{"formula": "potassium metal", "sg": "Im-3m", "observed": "volume = 75.62 Å³/atom (diffraction)", "xc": "rVV10", "cell volume per atom [Å³ per atom]": 67.7}
{"formula": "full-Heusler Co2MnSi", "observed": "ordered moment = 0.75 μB (Heusler, for Co), ordered moment = 3.57 μB (Heusler, for Mn)", "xc": "vdW-DF2", "spin magnetic moment μ_S on the cobalt atom [μ_B]": 1.07, "spin magnetic moment μ_S on the manganese atom [μ_B]": 2.93}
{"formula": "cubic Laves phase CaAl2", "observed": "Young's modulus = 85.5 GPa (nanoindentation), C11 = 97 GPa", "xc": "revPBE", "isotropic modulus of rigidity [GPa]": 38.8, "orientation-averaged Young's modulus [GPa]": 93.8, "ν (polycrystalline)": 0.208, "elastic modulus C11 [GPa]": 106, "elastic modulus C12 [GPa]": 27.2, "elastic modulus C13 [GPa]": 27.2}
{"formula": "witherite (barium carbonate)", "observed": "a = 5.31 Å (oP20, on the paper's own axes)", "xc": "BLYP", "cell length a [angstrom]": 6.705, "cell length b [angstrom]": 5.408, "c [angstrom]": 9.052}
{"formula": "2H-WSe2", "sg": "P63/mmc", "observed": "formation enthalpy = -190.2 kJ/mol (298.15 K, third-law evaluation of vapour pressures at 1173-1423 K, uncertainty 10 kJ/mol, Knudsen effusion)", "xc": "rev-vdW-DF2", "enthalpy of formation [eV atom⁻¹]": -0.55}
{"formula": "erbium monosilicide", "sg": "Cmcm", "observed": "a = 4.19, b = 10.35, c = 3.78 Å (diffraction, on the paper's own axes)", "xc": "B3LYP", "cell length a [angstrom]": 4.268, "cell length b [angstrom]": 10.500, "c [angstrom]": 3.813}
{"formula": "rocksalt rubidium hydride", "sg": "Fm-3m", "observed": "volume = 27.35 Å³/atom (298 K, diffraction)", "xc": "PET-MAD (a learned potential that was trained on r2SCAN), at its own relaxed structure and not DFT's", "cell volume per atom [Å³ per atom]": 26.7}
{"formula": "CaFeSi2O6 hedenbergite", "xc": "DFT-HSE06", "spin magnetic moment μ_S on the iron atom [μ_B]": 3.49}